compound	symmetry	system	measured	functional	remark	volume [Å³/atom]
orthorhombic AlHfPd6	Cmmm, #65	atomic ordering with Cmmm symmetry	-	PBEsol	-	15
Ta3Cu	Cmmm	at 8 GPa	-	EAM (force field)	-	16
rhombohedral CrF6Mg	R-3, #148	-	volume 12.29 Å³/atom (diffraction)	PBEsol	-	12
tetragonal In3Pu	P4/mmm, #123	-	-	r²SCAN	not the ground state	25
rhombohedral Cd5S4Se	R3m, #160	(0001) in-plane biaxial strain of -1%	-	PET-OMAD-S (machine-learned potential)	-	25
orthorhombic Ga3InN4	Pmm2, #25	-	-	PET-OMat-S (machine-learned potential)	-	13
tetragonal AlCu5Zn2	I4/mmm, #139	-	-	r2SCAN+SOC	-	12
CdZnSSe	Pmm2	-	-	PBEsol	-	23
cubic AsNiZn	F-43m, #216	-	-	PET-OMat-S (machine-learned potential)	-	15
trigonal Cd3Hg3S2Te4	P3m1, #156	-	-	LDA	-	29
monoclinic Cd2Pd2PtSe8	C2/m, #12	-	-	r²SCAN	-	23
cubic PdSc2Zn	Fm-3m, #225	-	-	rev-vdW-DF2	-	18